When Ta$_{3}$CrVC$_{5}$ in R3m, no. 160 is calculated with GGA-PBE, the density ρ is 11.34 g/cm³, the mean NN distance is 2.167 Å, the a is 3.109 Å, the c-axis length is 37.06 Å and the average distance from the Cr site to its 6 nearest neighbors is 2.112 Å.
We ran DFT-LDA on MnTe in P6$_{3}$/mmc, no. 194 and found that its average v$_{F}$ is 3.327 10⁵ m/s and its largest on-site spin moment is 4.186 μ_B. When it is measured, the ordered moment is 4.62 μB (for Mn, at 2 K, by neutron diffraction, on a single crystal).
When SnSO4 in Pnma (at 3 GPa) is calculated with GGA-PBE, the computed bandgap energy is 3.59 eV.
We ran GGA-PBE on NaLaZr$_{2}$O$_{6}$ in Pmma, no. 51 (+2.4% biaxial strain in the (010) plane) (remark: doubtful) and found that its harmonic mean of the directional hole effective masses is 3.648 m₀.
We ran GGA-PBE on LiNbO3-type ZnTiO$_{3}$ in R3c, no. 161 and found that its computed min. direct gap is 2.842 eV. As measured, ZnTiO3 (R-3) has a band gap of 3.1 eV.
When Ge$_{5}$Si$_{3}$ in Cm, no. 8 (+1% biaxial strain in the (001) plane) is calculated with GFN1-xTB (tight binding), the strain energy per atom is 1.821 meV/atom and the average in-plane stress (σ$_{xx}$ + σ$_{yy}$)/2 (tensile > 0) is 1.228 GPa.
When CoNiSi2 in Pmc21 (-2.4% biaxial strain in the (001) plane, other dimensions held) is calculated with PET-OMat-S (machine-learned potential), the strain energy per atom is 17.72 meV/atom and the average in-plane stress (σ$_{xx}$ + σ$_{yy}$)/2 (tensile > 0) is -10.49 GPa.
We ran r²SCAN on TaWN$_{2}$ in Pmm2, no. 25 and found that its electronic DOS in a window of about ±0.2 eV centered on the Fermi energy is 0.379 states/eV per atom and its average v$_{F}$ is 5.176 10⁵ m/s.
We ran GGA-PBE on Cd$_{3}$GaN in Pm$\bar{3}$m, no. 221 and found that its volume is 19.9 Å3/atom.
When Al$_{4}$PAs$_{3}$ in Amm2, no. 38 is calculated with HSEsol, the computed min. direct gap is 2.058 eV.
We ran GGA-PBEsol on PtTl$_{4}$ in Im$\bar{3}$m, no. 229 (at 4 GPa) and found that its volume is 26.2 Å3/atom.
When InGa2YN4 in P-42m is calculated with GGA-PBE, the harmonic mean of the directional hole effective masses is 1.641 m₀, the shear modulus (VRH average) is 49.59 GPa, the Young's modulus (Voigt–Reuss–Hill average) is 132.4 GPa, the C$_{11}$ is 170.1 GPa and the C$_{12}$ is 111.8 GPa.
When zinc-blende GaP in F-43m is calculated with vdW-DF-cx, the computed bandgap energy is 1.53 eV. Measurements on it find a band gap of 2.25 eV (p-type).
When AuAl in P4/mmm, no. 123 (on the lattice of AuIn) is calculated with rSCAN, the electronic DOS in a window of about ±0.2 eV centered on the Fermi energy is 0.312 states/eV per atom and the average v$_{F}$ is 11.80 10⁵ m/s.
When MgTl2NiF7 in Imma is calculated with PBE+U, the largest on-site spin moment is 1.830 μ_B.
We ran GGA-PBEsol on Pb$_{6}$SiC$_{5}$ in Cm, no. 8 and found that its electronic DOS in a window of about ±0.4 eV centered on the Fermi energy is 0.338 states/eV per atom.
We ran MACE-MPA-0 (machine-learned potential) on SiGe in P3m1, no. 156 and found that its C$_{44}$ is 40.18 GPa.
We ran TPSS on cubic SrTiO3 in Pm-3m (at 4 GPa) and found that its effective mass of electrons is 0.55 m₀. Measurements on SrTiO3 (Pm-3m) find an electron mass of 1.8 mₑ (roughly, a density-of-states mass, at light doping, below 9 K, from the electronic specific heat, on Nb-doped single crystals).
We ran DFT-LDA on Al$_{4}$HfZrC$_{5}$ in R3m, no. 160 (at 3 GPa) and found that its electronic DOS in a window of about ±0.4 eV centered on the Fermi energy is 0.158 states/eV per atom.
When PtNi$_{3}$Si$_{4}$ in Pmc2$_{1}$, no. 26 (-1% uniaxial strain along [100]) is calculated with SevenNet-l3i5 (machine-learned potential), the volume is 12.8 Å3/atom.
When SiO$_{2}$ in Ama2, no. 40 (-2% biaxial strain in the (100) plane) is calculated with GGA-PBEsol (remark: without LO-TO splitting), the highest Γ-point phonon frequency is 1194 cm⁻¹. In the lab, unstrained SiO2 (P42/mnm) shows a highest zone-centre phonon of 966.2 cm⁻¹ (Raman).
We ran SevenNet-l3i5 (machine-learned potential) on Mo₂WHfN₄ in No. 10 (+1.5% equibiaxial strain in (100)) and found that its volume is 10.7 Å3/atom.
When W$_{4}$Ag in Fmmm, no. 69 (+1.2% biaxial strain in the (001) plane) is calculated with MACE-MPA-0 (machine-learned potential), the volume is 16.5 Å3/atom.
When Cd$_{3}$Br$_{4}$Cl$_{2}$ in P$\bar{1}$, no. 2 is calculated with DFT-LDA, the effective mass of electrons is 0.26 m₀.